With SevenNet-0+D3(BJ) (machine-learned potential), we obtain for cesium platinum sulfide (Cs₂Pt₃S₄) [Fmmm] a volume of 26.2 Å3/atom. When it is measured, the volume is 26.22 Å³/atom (diffraction).